First-principles data

Q: What does MACE-MPA-0+D3(BJ) (machine-learned potential) give for SnPbSi2O8 (Imm2)?
A: The lowest zone-center optical phonon frequency (negative if imaginary) is -217.7 cm^-1.

Q: What does PET-OMAD-S (machine-learned potential) give for GeSi2O6 (#5) (under uniaxial strain of +2% in the [001] direction)?
A: The lowest zone-center optical phonon frequency (negative if imaginary) is 119.5 cm^-1.

Q: What does MACE-MPA-0 (machine-learned potential) give for Zn6HgO7 (#12)?
A: The lowest zone-center optical phonon frequency (negative if imaginary) is 13.50 cm^-1.

Task: estimate the DFT-PBEsol result for LiRuIn2 (Fm-3m).
Answer: lowest zone-center optical phonon frequency (negative if imaginary) 147.1 cm^-1

Task: estimate the PET-OMAD-S (machine-learned potential) result for SrBr2 (#136) (same cell size and shape as CaBr2).
Answer: lowest zone-center optical phonon frequency (negative if imaginary) -45.26 cm^-1

Task: estimate the DFT-PBEsol result for ZnIn2Se4 (I-4) (-2% biaxial strain in the (001) plane).
Answer: lowest zone-center optical phonon frequency (negative if imaginary) 63.59 cm^-1

Q: What does DFT-PBEsol give for In2AsP (P-4m2) (-2.4% biaxial strain in the (001) plane)?
A: The lowest zone-center optical phonon frequency (negative if imaginary) is 52.00 cm^-1.

Q: What does DFT-PBE give for NiAuCu2Sn4 (P3m1)?
A: The lowest zone-center optical phonon frequency (negative if imaginary) is 61.04 cm^-1.

Task: estimate the DFT (LDA) result for ordered PbZr0.5Ti0.5O2S (#107).
Answer: lowest zone-center optical phonon frequency (negative if imaginary) 68.69 cm^-1 and direction-averaged optical dielectric constant 8.213

Task: estimate the DFT-PBEsol result for a 2D sheet of Sb2Te3.
Answer: lowest zone-center optical phonon frequency (negative if imaginary) 48.08 cm^-1

Task: estimate the PET-MAD-S 1.6 (machine-learned potential) result for ScGaAl4N6 (Cm).
Answer: lowest zone-center optical phonon frequency (negative if imaginary) 153.6 cm^-1

Task: estimate the DFT-PBEsol result for FeMgCaH6 (#216) ((110) plane strained biaxially by +0.75%).
Answer: lowest zone-center optical phonon frequency (negative if imaginary) 173.8 cm^-1

Q: What does PET-OMat-S (machine-learned potential) give for Ni3Cu3Sn2 (R3m)?
A: The lowest zone-center optical phonon frequency (negative if imaginary) is 50.89 cm^-1.

Q: What does DFT-PBEsol give for Bi2Pd2Ba (#123)?
A: The lowest zone-center optical phonon frequency (negative if imaginary) is 13.75 cm^-1.

Task: estimate the r2SCAN+rVV10 result for GeSc4Te7 (#164).
Answer: lowest zone-center optical phonon frequency (negative if imaginary) 15.85 cm^-1

Q: What does PET-OMAD-S (machine-learned potential) give for B5N2P3 (#44)?
A: The lowest zone-center optical phonon frequency (negative if imaginary) is 238.4 cm^-1.

Task: estimate the PBE+rVV10L result for trigonal Te (P3221) (+3.6% uniaxial strain along [0001]).
Answer: lowest zone-center optical phonon frequency (negative if imaginary) 76.50 cm^-1

Task: estimate the SevenNet-0 (machine-learned potential) result for GaNiAs (#216).
Answer: lowest zone-center optical phonon frequency (negative if imaginary) 83.78 cm^-1

Task: estimate the PET-OMat-S (machine-learned potential) result for ordered Sn0.5Ge0.5Sb2Se4 (#8).
Answer: lowest zone-center optical phonon frequency (negative if imaginary) -100.5 cm^-1

Q: What does PET-OMat-S+D3(BJ) (machine-learned potential) give for BiPSeTe2 (R3m)?
A: The lowest zone-center optical phonon frequency (negative if imaginary) is 48.16 cm^-1.

Task: estimate the PET-OMat-S (machine-learned potential) result for AlCoLa2O6 (#123).
Answer: lowest zone-center optical phonon frequency (negative if imaginary) 76.81 cm^-1

Task: estimate the DFT-PBEsol result for KO3Br (#160) (sheared by +4.5% between the [0001] and [11-20] axes).
Answer: lowest zone-center optical phonon frequency (negative if imaginary) 95.32 cm^-1, direction-averaged optical dielectric constant 3.060 and direction-averaged n(0) 1.749
Experimentally, unstrained KO3Br (R3m) has a refractive index of 1.678 (powder, at 589 nm, in the basal plane, grain immersion).

Q: What does DFT (LDA) give for ordered InSb0.75P0.25 (#215)?
A: The lowest zone-center optical phonon frequency (negative if imaginary) is 41.17 cm^-1.

Task: estimate the DFT-PBE result for Cs2O (R-3m) (-3% uniaxial strain along [1-100]).
Answer: lowest zone-center optical phonon frequency (negative if imaginary) 46.09 cm^-1

Task: estimate the DFT-PBEsol result for Pb4As2O (I4/mmm).
Answer: lowest zone-center optical phonon frequency (negative if imaginary) -113.9 cm^-1

Q: What does MEAM (force field) give for Al3Pt2 (#164) ((0001) plane strained biaxially by -2.4%)?
A: The lowest zone-center optical phonon frequency (negative if imaginary) is 130.5 cm^-1.

Q: What does DFT-PBEsol give for GeSiN2O (Cc)?
A: The lowest zone-center optical phonon frequency (negative if imaginary) is 164.2 cm^-1, the direction-averaged optical dielectric constant is 3.712 and the direction-averaged n(0) is 1.927.

Task: estimate the PET-OMat-S (machine-learned potential) result for hexagonal close-packed Ti.
Answer: lowest zone-center optical phonon frequency (negative if imaginary) 154.4 cm^-1

Task: estimate the MACE-MPA-0 (machine-learned potential) result for Nb3CN2 (#155).
Answer: lowest zone-center optical phonon frequency (negative if imaginary) 206.8 cm^-1

Q: What does DFT-PBE give for O'3-NaNiO2 (C2/m)?
A: The lowest zone-center optical phonon frequency (negative if imaginary) is 179.5 cm^-1.

Task: estimate the MACE-MPA-0 (machine-learned potential) result for Pt7TiSi8 (#6).
Answer: lowest zone-center optical phonon frequency (negative if imaginary) 38.14 cm^-1

Q: What does RPBE give for TlAlPAs (P3m1)?
A: The lowest zone-center optical phonon frequency (negative if imaginary) is 53.78 cm^-1.